Simulation summary

| crystal | symmetry | method | maximum spin magnetic moment on a single atom [Bohr magnetons] | measured |
|---|---|---|---|---|
| Ba3NiNb2O9 | P-3m1 | BEEF-vdW | 1.590 | ordered moment 1.81 μB (for Ni, 2 K, neutron powder diffraction) |